First-principles data

Compound  Symmetry  Functional  Remark  Volume [Å³ per atom]  experiment
Au6SbAsS6  #146  GGA-PBEsol  -  20.9  -
Mg2SnZrO6  #87  GGA-PBEsol  -  12.1  -
Bi2Sb2Te5Se  #8  PBE+D3(BJ)  -  31.7  -
Ta3SiC4  P-43m  MACE-MPA-0 (machine-learned potential)  -  12.9  -
tetragonal tungsten disilicide  #139  MACE-MPA-0 (machine-learned potential)  -  13.5  volume = 13.48 Å³/atom (diffraction)
C16 Zr2Rh  -  GGA-PBEsol  -  19.2  -
In3Al2As4P  P1  PET-MAD-S 1.6 (machine-learned potential)  -  25.5  -
Si4Ge3C  #215  DFT-LDA  -  17.4  -
Pb2Si  #44  PET-OMAD-S (machine-learned potential)  -  33.2  -
CuAlF4  Cmmm  GGA-PBE  -  13.4  -
TaNbAsP  #8  GGA-PBEsol  -  16.3  -
W3S4Se2  #8  PET-MAD-S 1.6+D3(BJ) (machine-learned potential)  -  18.7  -
Cd4MgZnSe2Te4  #156  GGA-PBEsol  -  30.5  -
BePdF6  #148  GGA-PBE  -  10.7  -
TeSe  #123  GGA-PBEsol  -  26.2  -
SrNi2Ge2  #139  GGA-PBEsol  -  17.3  -
wurtzite cadmium telluride  -  Stillinger-Weber (force field)  -  34.4  CdTe (F-43m): volume = 34.01 Å³/atom (diffraction)
PbAs2O6  #162  GGA-PBEsol  -  12.8  -
Ag2InAlSe4  #82  MACE-MPA-0 (machine-learned potential)  -  27.2  -
zinc-blende InP  F-43m  PBE+D3(BJ)  -  25.8  volume = 25.03 Å³/atom (diffraction)
Pb2SSe  #166  GGA-PBE  -  28.4  -
rock salt sodium fluoride  #225  rev-vdW-DF2  -  12.5  volume = 12.44 Å³/atom (303 K, diffraction)
WAu  Pm-3m  PET-OMat-S (machine-learned potential)  -  16.8  -
CsK3F4  Pm-3m  r2SCAN meta-GGA  -  21.5  -
Mg8LaPr3  P-4m2  GGA-PBE  -  27.9  -
monoclinic zirconia  -  GGA-PBEsol  -  11.6  volume = 11.72 Å³/atom (diffraction)
S-phase MgCuAl2  -  PET-OMat-S (machine-learned potential)  -  16.5  volume = 16.55 Å³/atom (diffraction)
In2SeS  #186  PBE+D3(BJ)  -  27.9  -
zirconium germanate  #31  GGA-PBEsol  doubtful  18.0  ZrGeO4 (I41/a): volume = 10.41 Å³/atom (diffraction)
Al4Ta3NbO16  Immm  GGA-PBEsol  -  10.3  -
Cd12S9TeSe2  #157  GGA-PBEsol  -  26.1  -
MoGeSi  #12  MACE-MPA-0 (machine-learned potential)  -  14.5  -